Q: What does rVV10 give for HfZr2S2Te3Se (P1) (Cm order with 44% unlike pairs)?
A: The volume is 28 Å³ per atom.

Task: estimate the PBEsol result for tin antimonide (SnSb) (Pmna).
Answer: volume 28 Å³ per atom
As measured, SnSb (Fm-3m) has a volume of 28.79 Å³/atom (diffraction).

Task: estimate the r2SCAN+rVV10 result for CaH2Se2 (P-3m1).
Answer: shear modulus (Hill average) 8.55 GPa, Young's modulus (Hill average) 22.15 GPa, elastic constant C11 36.15 GPa, elastic constant C12 22.02 GPa and elastic constant C13 8.65 GPa

Q: What does Tersoff (force field) give for bromellite (BeO)?
A: The energy relative to the P42/mnm structure is -162.8 meV/atom.

Q: What does PET-OMat-S (machine-learned potential) give for Ni6CuAgGa4 intermetallic (I4/mmm) (remark: doubtful: it relaxed to a cell whose proportions differ from the given one's by over 8%)?
A: The formation energy is -0.2 eV per atom.

Q: What does r2SCAN give for CoRh intermetallic (Pnma)?
A: The volume is 13 Å³ per atom.

Task: estimate the optB86b-vdW result for RuAl2 (Fddd) (+2% biaxial strain in the (001) plane).
Answer: energy relative to the unstrained cell 11.23 meV/atom and mean in-plane stress, positive in tension 6.246 GPa

Q: What does r2SCAN give for CdPo (F-43m)?
A: The volume is 38 Å³ per atom.
In the lab, it shows a volume of 37.01 Å³/atom (diffraction).

Task: estimate the SevenNet-l3i5 (machine-learned potential) result for Rb2CrCl2Br2 (I4/mmm).
Answer: volume 32 Å³ per atom

Q: What does BEEF-vdW give for lanthanum indium gallium nitride (La4InGaN2) (P-6m2)?
A: The formation energy is -0.8 eV per atom.

Task: estimate the PBEsol result for AgS2Te (Pmn2_1) (at 3 gigapascals).
Answer: density of states within about 0.2 eV of the Fermi level 0.260 states/eV per atom

Task: estimate the r2SCAN result for Au2CuPd7Sn2 intermetallic (Cm).
Answer: formation energy -0.3 eV per atom

Task: estimate the HSE06 result for Ni2In-type F2Sr (at 12 gigapascals).
Answer: volume 13 Å³ per atom
Experimentally, F2Sr (Fm-3m) at ambient pressure has a volume of 15.54 Å³/atom (diffraction).

Q: What does r2SCAN give for As2CsO8Ta (C2/m) ((010)-plane biaxial strain: -0.5%)?
A: The energy relative to the unstrained cell is 0.255 meV/atom and the mean in-plane stress, positive in tension is -0.216 GPa.

Q: What does LDA give for Au2GeSe3 (Imm2)?
A: The density of states within about 0.2 eV of the Fermi level is 0.307 states/eV per atom.

Q: What does rev-vdW-DF2 give for Ge2SeTe (Pmn21) (+2.4% biaxial strain in the (010) plane)?
A: The hole mass (harmonic mean over directions) is 0.348 m_e, the energy relative to the unstrained cell is 7.187 meV/atom and the mean in-plane stress, positive in tension is 1.787 GPa.

Q: What does r2SCAN+D3(BJ) give for C2H7NS (Cc) (at 1.5 gigapascals)?
A: The volume is 9 Å³ per atom.
Experimentally, C2H7NS (Cc) at ambient pressure has a volume of 9.54 Å³/atom (193 K, diffraction).

Q: What does r2SCAN give for copper zinc germanide (Cu4ZnGe) (P-1)?
A: The formation energy is 0.0 eV per atom.

Task: estimate the RPA@r2SCAN result for silver bismuth telluride (AgBiTe2) (R3m) (remark: doubtful: it includes the strain energy of another functional's geometry).
Answer: formation energy 0.0 eV per atom

Q: What does PBEsol give for MnZnCd2In3 intermetallic (C2/m) (remark: doubtful)?
A: The density of states within about 0.2 eV of the Fermi level is 0.429 states/eV per atom.

Q: What does r2SCAN give for GeMgSe3Zn (P3m1)?
A: The density is 5.362 g/cm³, the mean distance to the nearest neighbour is 2.721 Å, the lattice constant a is 3.881 Å, the lattice constant c is 9.480 Å and the mean distance from the Ge site to its 6 nearest neighbours is 2.800 Å.

Q: What does SevenNet-l3i5 (machine-learned potential) give for magnesium scandium tin oxide (MgSc2SnO6) (R3)?
A: The elastic constant C44 is 74.39 GPa, the Poisson's ratio (Hill average) is 0.296, the longitudinal speed of sound in a polycrystal is 7.414 km/s, the transverse speed of sound in a polycrystal is 3.993 km/s and the elastic Debye temperature is 582.2 K.

Task: estimate the HSEsol result for orthorhombic tridymite (SiO2) (C2221) (+2% uniaxial strain along [100], other dimensions held).
Answer: calculated band gap 7.3 eV
Measurements on unstrained SiO2 (amorphous, fused silica) find a band gap of 9.0 eV (298 K).

Task: estimate the BEEF-vdW result for FeMn intermetallic (Pm-3m).
Answer: volume 11 Å³ per atom